Li4La3Ge4 (Immm): theory against experiment

Volume. Experiment gives 21.33 Å³/atom (200 K, diffraction). Calculations give 21.28 Å³/atom with r²SCAN+rVV10, 21.58 Å³/atom with DFT (PBE) and 21.52 Å³/atom with r2SCAN meta-GGA.